First-principles data

At the SevenNet-l3i5 (machine-learned potential) level, LaAgZn$_{2}$ (Fm$\bar{3}$m) shows a cell volume per atom of 21.2 Å³ per atom.
According to PBEsol, Ca2Cu2Sn (C2/c) has a mean density of states in a window of roughly ±0.2 eV centred on E$_{F}$ of 0.344 states/eV per atom.
At the PBEsol level, Cu$_{2}$ZnGeSe$_{4}$ (Fmm2) shows a cell volume per atom of 21.5 Å³ per atom. In experiments on Cu2ZnGeSe4 (I-42m), the volume is 21.73 Å³/atom (diffraction).
At the r2SCAN level, the (100) surface plane of YPt$_{2}$Si (Pnma) (10.9 Å film) shows a workfunction of 4.82 eV.
According to PBEsol+D3, Cu$_{4}$Al$_{2}$InBS$_{8}$ (C2) has an electron effective mass m* of 0.21 m_0.
According to HSE06, Pb substituting for Sn (site 2 of 2) in SnF3 (Fm-3m) (1 in 8) has a computed width of the largest electronic gap close to E$_{F}$ of 3.946 eV and a computed HOMO-LUMO gap of 3.946 eV.
At the OFR2 level, Rh$_{3}$Ga$_{4}$ (R$\bar{3}$m) shows a mean density of states in a window of roughly ±0.4 eV centred on E$_{F}$ of 0.438 states/eV per atom.
At the WC level, the (100) surface plane of BaPd$_{2}$InAl (P4/nmm) (4.6 Å film) (remark: doubtful: it includes the strain energy of another functional's geometry) shows a surface formation energy of 0.88 J/m^2.
According to PBEsol, the (010) surface of Cu3O2F2 (P21/c) (6.0 Å film) has a mean density of states in a window of roughly ±0.2 eV centred on E$_{F}$ of 0.502 states/eV per atom and a spin polarization near the Fermi level of -59.26 %.
According to r2SCAN, the (110) surface plane of AgHS (Ama2) (4.3 Å film) has an IP of 5.42 eV.
At the r2SCAN level, the (11$\bar{2}$0) surface plane of In$_{3}$GaPAs$_{3}$ (P3m1) (6.3 Å film) shows a surface formation energy of 0.58 J/m^2.
At the r2SCAN level, the (001) surface of Hf2Nb2C3 (C2/m) (16.0 Å film) shows a mean nearest-neighbor separation of 2.170 angstrom, a slab thickness between the outermost nuclei of 14.30 angstrom and a smallest interatomic separation of 2.032 angstrom.
At the LDA level, a v$_{\mathrm{O}}$[0] center in Ba$_{3}$In$_{2}$O$_{4}$S$_{2}$ (I4/mmm) (33-atom cell, from the pure elements) (remark: doubtful: it includes the strain energy of another functional's geometry) shows a defect formation enthalpy ΔH$_{f}$ of 3.58 eV.
At the r2SCAN level, an In$_{\mathrm{Sn}}$ center in Cs$_{2}$SrSn$_{2}$S$_{4}$ (C2/m) (1 in 6) shows an a-axis length of 17.95 angstrom, a lattice constant b of 4.099 angstrom, a c-axis lattice parameter of 8.843 angstrom, an average of the 3 shortest interatomic distances from the doping site of 2.619 angstrom and a relative change in volume per atom of -1.417 %.
At the r2SCAN level, a v$_{\mathrm{Mo}}$[0] center (site 2 of 4) in TiMo$_{7}$ (P2/m) (32-atom cell) shows an average outward breathing displacement of the defect's nearest neighbours of -0.020 angstrom and a largest displacement magnitude among host-lattice atoms of 0.039 angstrom.
According to PBEsol, Mo$_{3}$Ru$_{5}$ (P$\bar{6}$m2) has a mean density of states in a window of roughly ±0.2 eV centred on E$_{F}$ of 0.906 states/eV per atom, a Hill-averaged shear modulus G$_{H}$ of 147.4 GPa, a Hill-averaged Young's modulus of 382.2 GPa, a C$_{11}$ of 505.0 GPa, a C$_{12}$ of 233.8 GPa and a C$_{13}$ of 188.4 GPa.